{"compound": "Ru2Co2Ni", "space_group": "P2/m", "system": "-3% biaxial strain in the (001) plane", "method": "DFT (r2SCAN)", "density of states within about 0.2 eV of the Fermi level [states/eV per atom]": 1.023, "spin polarisation near the Fermi level [%]": -25.86, "largest spin moment on one atom [μB]": 2.035, "energy relative to the unstrained cell [meV/atom]": 39.76, "mean in-plane stress, positive in tension [GPa]": -18.46}
{"compound": "tetragonal NiCu₂Mo", "space_group": "P4/mmm", "method": "HSE12s", "remark": "doubtful: a missing or small moment may come from starting with too little spin, or none", "density of states within about 0.2 eV of the Fermi level [states/eV per atom]": 0.662, "mean Fermi velocity [10⁵ m/s]": 4.400}
{"compound": "HgPb2Sn2Te5", "space_group": "Imm2", "method": "DFT (PBEsol)", "density of states within about 0.2 eV of the Fermi level [states/eV per atom]": 0.270}
{"compound": "cubic CuNbTaHf", "space_group": "F4̄3m", "system": "at the lattice parameters of HfTaNbIr", "method": "OFR2", "density of states within about 0.2 eV of the Fermi level [states/eV per atom]": 0.814, "mean Fermi velocity [10⁵ m/s]": 3.549}
{"compound": "hexagonal dihafnium sulfide", "space_group": "P6₃/mmc", "system": "(101̄0) in-plane biaxial strain of -1.2%", "method": "DFT (PBEsol)", "remark": "doubtful", "density of states within about 0.2 eV of the Fermi level [states/eV per atom]": 0.416}
{"compound": "hexagonal Pt₂Ge", "space_group": "P6̄2m", "system": "at the lattice parameters of Ni₂Ge", "method": "r2SCAN-L", "density of states within about 0.2 eV of the Fermi level [states/eV per atom]": 0.170}
{"compound": "Au3Zn2Al", "space_group": "Cmmm", "system": "at 2.5 GPa", "method": "r2SCAN+SOC", "density of states within about 0.2 eV of the Fermi level [states/eV per atom]": 0.205}
{"compound": "tetragonal In₂Nb", "space_group": "P4/mmm", "method": "r2SCAN+D3(BJ)", "density of states within about 0.2 eV of the Fermi level [states/eV per atom]": 0.326, "mean Fermi velocity [10⁵ m/s]": 6.416, "Drude plasma energy (mean over directions) [eV]": 4.276, "Drude plasma energy (in the basal plane) [eV]": 5.063, "Drude plasma energy (along c) [eV]": 1.893, "resistivity times mean free path, ρλ (mean over directions) [10⁻¹⁶ Ω m²]": 19.34}
{"compound": "rock-salt TiC", "space_group": "Fm-3m", "system": "+1.5% uniaxial strain along [110]", "method": "WC", "density of states within about 0.2 eV of the Fermi level [states/eV per atom]": 0.153, "mean Fermi velocity [10⁵ m/s]": 5.501}
{"compound": "cubic CuPtCoTi", "space_group": "F4̄3m", "method": "DFT (PBEsol)", "density of states within about 0.2 eV of the Fermi level [states/eV per atom]": 0.420, "mean Fermi velocity [10⁵ m/s]": 3.299}
{"compound": "A15 PtNb₃", "method": "DFT (r2SCAN)", "density of states within about 0.2 eV of the Fermi level [states/eV per atom]": 1.263, "shear modulus (Hill average) [GPa]": 88.40, "Young's modulus (Hill average) [GPa]": 233.6, "elastic constant C11 [GPa]": 398.6, "elastic constant C12 [GPa]": 126.9, "elastic constant C44 [GPa]": 65.85}
{"compound": "monoclinic Hf₃S₄Te₂", "space_group": "C2/m", "system": "biaxially strained by +2% in the (100) plane, cell otherwise fixed", "method": "mBEEF", "density of states within about 0.2 eV of the Fermi level [states/eV per atom]": 0.072}
{"compound": "L10 NiPt", "space_group": "P4/mmm", "method": "TM", "density of states within about 0.2 eV of the Fermi level [states/eV per atom]": 1.128, "mean Fermi velocity [10⁵ m/s]": 3.775, "spin polarisation near the Fermi level [%]": -49.18, "largest spin moment on one atom [μB]": 0.751, "experiment": "Ni0.5Pt0.5 (alloy, Fm-3m): ordered moment 0.28 μB (for Ni, magnetic diffuse neutron scattering)"}
{"compound": "YOs2P2", "space_group": "I4/mmm", "method": "hybrid DFT (HSE06)", "density of states within about 0.2 eV of the Fermi level [states/eV per atom]": 0.200}
{"compound": "hexagonal In₂LiPtTi₂", "space_group": "P6̄m2", "method": "DFT (r2SCAN)", "density of states within about 0.2 eV of the Fermi level [states/eV per atom]": 0.803, "Drude plasma energy (mean over directions) [eV]": 3.417, "Drude plasma energy (in the basal plane) [eV]": 2.063, "Drude plasma energy (along c) [eV]": 5.150, "resistivity times mean free path, ρλ (mean over directions) [10⁻¹⁶ Ω m²]": 13.50, "resistivity times mean free path, ρλ (in the basal plane) [10⁻¹⁶ Ω m²]": 33.14}
{"compound": "cubic RuV₂Ti", "space_group": "F4̄3m", "system": "P = 3 GPa", "method": "DFT (PBEsol)", "density of states within about 0.2 eV of the Fermi level [states/eV per atom]": 1.102, "mean Fermi velocity [10⁵ m/s]": 3.918}
{"compound": "tetragonal RhZr₂Mg", "space_group": "P4mm", "system": "[110] axis strained uniaxially by +1%", "method": "hybrid DFT (HSE06)", "density of states within about 0.2 eV of the Fermi level [states/eV per atom]": 0.378, "mean Fermi velocity [10⁵ m/s]": 4.913, "energy relative to the unstrained cell [meV/atom]": 0.886, "uniaxial stress, positive in tension [GPa]": 1.327}
{"compound": "cubic vanadium metal", "space_group": "Im3̄m", "system": "[111] axis strained uniaxially by +1.5%", "method": "r2SCAN+rVV10", "remark": "doubtful: the average over energy may be far from the value at the Fermi level itself, and can even change the other way", "density of states within about 0.2 eV of the Fermi level [states/eV per atom]": 1.684}
{"compound": "orthorhombic SnGaZn₂Cd₄La₂", "space_group": "C222", "method": "DFT (r2SCAN)", "density of states within about 0.2 eV of the Fermi level [states/eV per atom]": 0.347}
{"compound": "Y2Cu3Zn", "space_group": "R-3m", "method": "N12", "density of states within about 0.2 eV of the Fermi level [states/eV per atom]": 0.677}
{"compound": "tetragonal ZnAgMg", "space_group": "I4mm", "method": "DFT (r2SCAN)", "density of states within about 0.2 eV of the Fermi level [states/eV per atom]": 0.238, "mean Fermi velocity [10⁵ m/s]": 12.04, "Drude plasma energy (mean over directions) [eV]": 7.779, "Drude plasma energy (in the basal plane) [eV]": 8.236, "Drude plasma energy (along c) [eV]": 6.772, "resistivity times mean free path, ρλ (mean over directions) [10⁻¹⁶ Ω m²]": 10.16}
{"compound": "trigonal Al₂C", "space_group": "P3̄m1", "method": "DFT (PBEsol)", "density of states within about 0.2 eV of the Fermi level [states/eV per atom]": 0.321}
{"compound": "tetragonal CuPt₂", "space_group": "I4/mmm", "method": "DFT-LDA", "density of states within about 0.2 eV of the Fermi level [states/eV per atom]": 1.167, "mean Fermi velocity [10⁵ m/s]": 3.630}
{"compound": "orthorhombic Al₃TaW₂", "space_group": "Cmmm", "method": "DFT (PBEsol)", "density of states within about 0.2 eV of the Fermi level [states/eV per atom]": 0.507, "shear modulus (Hill average) [GPa]": 88.20, "Young's modulus (Hill average) [GPa]": 229.7, "Poisson's ratio (Hill average)": 0.302, "longitudinal speed of sound in a polycrystal [km/s]": 5.252, "transverse speed of sound in a polycrystal [km/s]": 2.798}
{"compound": "orthorhombic SnCuSb", "space_group": "Pmn2₁", "method": "hybrid DFT (HSE06)", "density of states within about 0.2 eV of the Fermi level [states/eV per atom]": 0.351}
{"compound": "hexagonal titanium monoarsenide", "space_group": "P6₃/mmc", "system": "P = 2.5 GPa", "method": "DFT (PBEsol)", "density of states within about 0.2 eV of the Fermi level [states/eV per atom]": 0.406}
{"compound": "tetragonal V₂S", "space_group": "P4/nmm", "method": "LDA (VWN)", "density of states within about 0.2 eV of the Fermi level [states/eV per atom]": 0.738}
{"compound": "TaRuC", "space_group": "P-62m", "method": "DFT-LDA", "density of states within about 0.2 eV of the Fermi level [states/eV per atom]": 0.524}
{"compound": "trigonal ordered Hf₀.₅Zr₀.₅STe", "space_group": "P3̄m1", "system": "(0001) in-plane biaxial strain of +1%", "method": "hybrid DFT (HSE06)", "density of states within about 0.2 eV of the Fermi level [states/eV per atom]": 0.229}
{"compound": "tetragonal PdTi", "space_group": "P4/nmm", "method": "DFT (PBEsol)", "remark": "doubtful: the average over energy may be far from the value at the Fermi level itself, and can even change the other way", "density of states within about 0.2 eV of the Fermi level [states/eV per atom]": 1.045}
{"compound": "B19 VPt", "space_group": "Pmma", "method": "LAK", "density of states within about 0.2 eV of the Fermi level [states/eV per atom]": 0.990, "mean Fermi velocity [10⁵ m/s]": 3.186}
{"compound": "orthorhombic PdV", "space_group": "Pmma", "system": "[100] axis strained uniaxially by -0.75%", "method": "hybrid DFT (HSE06)", "density of states within about 0.2 eV of the Fermi level [states/eV per atom]": 0.896, "mean Fermi velocity [10⁵ m/s]": 3.688, "energy relative to the unstrained cell [meV/atom]": 0.348, "uniaxial stress, positive in tension [GPa]": -1.734}